TaGeTe4, Bi substituting for Ge in a sheet, 1 in 6 | r²SCAN (remark: doubtful: the cells may differ in a second way, such as a distortion that only some of them made, so their differences needn't come from the stated change) | density of states within about 0.4 eV of the Fermi energy 0.300 states/eV per atom
Pt3GaO8 (R-3m), neutral Ga interstitial, 24-atom cell | LDA | density of states within about 0.4 eV of the Fermi energy 0.342 states/eV per atom
Ta3Ir5 (Cmmm) | LDA | density of states within about 0.4 eV of the Fermi energy 0.689 states/eV per atom
Ti3Pt4Si4 (C2/m) | r²SCAN+SOC | density of states within about 0.4 eV of the Fermi energy 0.476 states/eV per atom
La3Pt4Zn4 (C2/m), zinc-site gallium, on 1 of 12 sublattice sites | HSEsol | density of states within about 0.4 eV of the Fermi energy 0.425 states/eV per atom
D019 Fe3Sn (P63/mmc) | r²SCAN | density of states within about 0.4 eV of the Fermi energy 0.522 states/eV per atom | spin polarisation near the Fermi level -37.37 % | highest spin moment of any atom 2.748 μ_B; vs experiment: ordered moment 2.27 μB (single crystal, for Fe, 2 K, SQUID saturation magnetisation per Fe)
Mo2CrRuN4 (P3m1), neutral Ru vacancy, 32-atom cell | HSE06 | density of states within about 0.4 eV of the Fermi energy 0.314 states/eV per atom
ruthenium dioxide (RuO2) (C2/m), oxygen-site nitrogen (site 1 of 3), on 1 of 24 sublattice sites | r²SCAN | density of states within about 0.4 eV of the Fermi energy 0.598 states/eV per atom
W2Ag2CuAl3 (P4mm) | GAM | density of states within about 0.4 eV of the Fermi energy 0.624 states/eV per atom
Ba2SrFeO6 (I4/m), oxygen-site nitrogen (site 1 of 2), on 1 of 24 sublattice sites | GGA-PBEsol | density of states within about 0.4 eV of the Fermi energy 0.531 states/eV per atom | spin polarisation near the Fermi level -37.12 % | total spin moment per cell 17 μ_B | highest spin moment of any atom 2.250 μ_B
ZrTi2PdSi4 (Pm), silicon-site germanium (next to 2 Pd, 2 Si and 4 Ti), dopant: Ge, 25% | r²SCAN | density of states within about 0.4 eV of the Fermi energy 0.465 states/eV per atom
Zr4CoPd (P4/mcc) | GGA-PBEsol | density of states within about 0.4 eV of the Fermi energy 1.135 states/eV per atom